DFT results

Crystal  Space group  System  observed  Theory  Remark  Result
ZrRhPtAu  Pmmm  -  -  PET-OMAD-S (machine-learned potential)  -  average volume per atom 16.0 Å3/atom
LaTe2  C2/m  -0.75% strain applied along the [100] axis  unstrained LaTe2 (P4/nmm): volume 31.74 Å³/atom (diffraction)  PBEsol  -  average volume per atom 35.6 Å3/atom
Ba2Ga2Al2Se5S3  P1  -  -  r²SCAN+D4  -  enthalpy of formation -1.48 eV/atom
LaNiO3  Imma  under +0.75% shear between [010] and [001]  -  HSE12s  doubtful: the cell may not be fully relaxed  near-Fermi-level density of states (DOS, window half-width ≈ 0.2 eV) 0.112 states/eV per atom; strain energy E_s 0.196 meV atom⁻¹; shear stress 0.796 GPa